DFT results

CaMgMnBi$_{2}$ intermetallic [P$\bar{3}$m1] by HSE06 => enthalpy of formation -0.6 eV per atom
TiTa$_{2}$Os$_{5}$B$_{2}$ (titanium tantalum osmium boride) [P4/mbm] by PBE => enthalpy of formation -0.5 eV per atom
CsLaHgTe$_{3}$ (cesium lanthanum mercury telluride) [Cmcm] by r2SCAN => enthalpy of formation -1.3 eV per atom
Ra$_{3}$PtI$_{4}$ (radium platinum iodide) [P6$_{3}$/m] by r2SCAN+rVV10 => enthalpy of formation -1.7 eV per atom
Li$_{3}$Cu$_{2}$FeO$_{6}$ (lithium copper iron oxide) [C2/m] by r2SCAN+U => enthalpy of formation -1.5 eV per atom
silver iron oxide [Pna2$_{1}$] by r2SCAN+U => enthalpy of formation -1.1 eV per atom
potassium hexafluorophosphate [Fm$\bar{3}$m] by r2SCAN0 => enthalpy of formation -3.1 eV per atom [measured: KPF6 (phase not stated): formation enthalpy = -2350.6 kJ/mol]
Mg$_{4}$Ir$_{4}$SiC [C2], no spin by r2SCAN => enthalpy of formation -0.4 eV per atom
CdCl2 [R-3m] by vdW-DF3-opt2 => enthalpy of formation -1.3 eV per atom [measured: formation enthalpy = -391 kJ/mol (298 K, thermochemical tables)]
europous sulfate [Cmcm] by r2SCAN+rVV10 => enthalpy of formation -2.4 eV per atom
LiSr$_{2}$Mg intermetallic [Fm$\bar{3}$m] by r2SCAN => enthalpy of formation 0.0 eV per atom
Cu3Ni2S12 [P2/m] by r2SCAN+rVV10 => enthalpy of formation -0.2 eV per atom